First-principles data

alpha-PbO2 [#60] / r2SCAN / V/N: 13.8 Å^3/atom; vs expt.: volume = 13.49 Å³/atom (diffraction)
(11-20)-oriented Ni2AuInSb surface [#156], 8.5 Å thick / MACE-MPA-0 (machine-learned potential) / E_surf: 0.78 J m⁻²
NaZn2AlSeS3 [#8] / PET-MAD-S 1.6 (machine-learned potential) / VRH shear modulus G: 21.61 GPa / Young's modulus (Voigt–Reuss–Hill average): 57.53 GPa / maximum phonon frequency at Γ (simulation cell): 433.6 cm-1 / isotropic Poisson ratio (VRH): 0.331 / longitudinal sound speed in the polycrystalline material: 5.030 km s⁻¹ / shear sound speed (polycrystalline): 2.529 km s⁻¹
KMg4Sb3 [#123], point defect V_{Sb}[0] (8-fold site), 32-atom simulation cell / LDA (remark: doubtful) / total spin moment ms of the cell: 0.000 Bohr magnetons / largest local magnetic moment (spin contribution): 0.000 Bohr magnetons
Ni6ZnGa8 [#148] / r2SCAN / density of states within about 0.4 eV of the Fermi energy: 0.298 states/eV per atom
AsNbO4 [P21], Ge substituting for As, 1 in 4 / r2SCAN / computed largest eigenvalue gap in the neighborhood of the Fermi level: 1.471 eV / computed HOMO-LUMO gap: 1.471 eV
(110)-oriented Pd2AuBi surface [#225], 4.6 Å thick / HISS / electron work function: 4.50 eV
CaZrSiGeO7 [P1] / rigid-ion Morse (force field) / Debye temperature from elastic constants: 577.2 K
BaAu2BiSb [#129] / SOGGA / density of states within about 0.2 eV of the Fermi energy: 0.393 states/eV per atom
Sn2Pt3S2Se8 [#156], point defect Te_{S} (next to 3 Pt), substitution level 1/6 / optB88-vdW / density of states within about 0.4 eV of the Fermi energy: 0.148 states/eV per atom
Sn4As3S [#65] / r2SCAN / density of states within about 0.4 eV of the Fermi energy: 0.400 states/eV per atom
(110)-oriented VW8 surface [#139], 19.9 Å thick / HSEsol (remark: doubtful) / density of states within about 0.2 eV of the Fermi energy: 0.443 states/eV per atom
(11-20)-oriented Co3Cu surface [#166], 4.9 Å thick / PBEsol / E_surf: 2.63 J m⁻²
RbAgBr3 [#87] / TM / density of states within about 0.4 eV of the Fermi energy: 0.246 states/eV per atom
(110)-oriented ScZrZn2 surface [#225], 9.3 Å thick / HSE06 / computed bandgap: 0.00 eV
ordered Ag2Cd0.5Hg0.5SnS2Se2 [#1] / r2SCAN / V/N: 26.2 Å^3/atom
zircon-type LuVO4 [I41/amd], In substituting for V, 1 in 6 / r2SCAN / a-axis length: 7.034 Å / cell parameter along the c axis: 6.372 Å / average distance from the dopant site to its 4 nearest neighbors: 1.986 Å / relative change in volume per atom: 3.042 %
ordered Hf3.5Ti0.5C3N [#8], point defect V_{N}[0] (site 1 of 2), 32-atom simulation cell / PBEsol / density of states within about 0.4 eV of the Fermi energy: 0.185 states/eV per atom
TiMo3Ge8 [#6] / BEEF-vdW / density of states within about 0.4 eV of the Fermi energy: 0.424 states/eV per atom
ordered Hf0.75Zr0.25S2 [#166], 2D form, 1L / HSE06+D3 / computed bandgap: 2.05 eV
Fe3InSn2 [#65] / PET-OMat-S (machine-learned potential) (remark: not the ground state) / V/N: 18.1 Å^3/atom
Ba3RuFe2O9 [#164], point defect V_{Fe}[0], 30-atom simulation cell / PBEsol+DMFT / highest long-lived on-site d-electron moment in the paramagnetic (PM) phase: 3.956 Bohr magnetons / largest instantaneous d-shell magnetic moment: 4.091 Bohr magnetons
Gd2BiO2 [I4/mmm] / LDA+U / density of states within about 0.4 eV of the Fermi energy: 0.127 states/eV per atom / spin polarisation near the Fermi level: -0.86 % / largest local magnetic moment (spin contribution): 6.866 Bohr magnetons
ordered Hg0.6Zn0.4Se0.4Te0.6 [#8], point defect V_{Zn}[0] (next to 2 Se and 2 Te), 30-atom cell, chemical potentials of the pure elements / PBEsol / E_form: 1.74 eV
(11-20)-oriented MgPbSnS3 surface [#156], 7.9 Å thick / HISS / computed smallest valence-to-conduction band gap at the same k-point: 2.373 eV
rock-salt InP [Fm-3m], Cl substituting for P, 1 in 16 / MACE-MPA-0 (machine-learned potential) / substitution energy E_sub: -2.01 eV
GdTlSe2 [#166], point defect Mg_{Tl}, substitution level 1/7 / PBEsol / a-axis length: 4.157 Å / cell parameter along the c axis: 22.37 Å / average distance from the dopant site to its 6 nearest neighbors: 3.123 Å / relative change in volume per atom: -1.419 %
La6IrCo [#148], point defect Pd_{Co}, substitution level 1/4 / SG4 / density of states within about 0.4 eV of the Fermi energy: 1.205 states/eV per atom
K4LiAg3Se4 [#121] / vdW-DF / formation energy per atom: -0.95 eV atom⁻¹
HgBr2 [#164], 2D form, 1L / HSE06+D3 / cleaving energy: 0.15 J m⁻²
Ir3Ni7 [#12] / r2SCAN / a-axis length: 12.96 Å / unit-cell edge length b: 3.619 Å / cell parameter along the c axis: 5.079 Å
(11-20)-oriented Zr2Nb2CN3 surface [#160], 6.4 Å thick / HSE06 (remark: doubtful: it includes the strain energy of another functional's geometry) / E_surf: 2.79 J m⁻²